Simulation summary

TiIrCuGa in F-43m by WC => volume 13.9 Å³ per atom
AuIn2 in Fm-3m, +0.8% uniaxial strain along [111] by HSE06 => volume 23.8 Å³ per atom [measured: unstrained AuIn2 (Fm-3m): volume = 22.91 Å³/atom (diffraction)]
In3GaSb4 in I-42m by PBEsol => volume 33.0 Å³ per atom
Na2SnO3 in C2/c by LDA => volume 14.3 Å³ per atom
Sn3Ge3Si2 in R3m by SOGGA11 => volume 26.1 Å³ per atom
KInH2F4 in I422 by PET-MAD-S 1.6 (machine-learned potential) => volume 14.4 Å³ per atom
NaO in P63/mmc by PBEsol => volume 12.4 Å³ per atom [measured: NaO (P-62m): volume = 12.48 Å³/atom (diffraction)]
SbO in P-3m1 by rVV10 => volume 18.6 Å³ per atom
NaRb2TlI6 in R-3 by SevenNet-0 (machine-learned potential) => volume 47.5 Å³ per atom
PtAu2 in C2/m, -1.2% uniaxial strain along [100] by r2SCAN => volume 16.7 Å³ per atom
In5N4P in R3m by GFN1-xTB (tight binding) => volume 19.1 Å³ per atom
Sc2RuNi in P4/mmm by vdW-DF3-opt2 => volume 15.8 Å³ per atom
V2Pt3Zn in P4/mmm, [001] axis strained uniaxially by +0.75% by LDA => volume 13.6 Å³ per atom
ScW5 in Cmmm by r2SCAN => volume 16.4 Å³ per atom
Cs3F2I in P-3m1 by SevenNet-0 (machine-learned potential) => volume 37.4 Å³ per atom
NbMoAl10 in P312 by r2SCAN => volume 15.6 Å³ per atom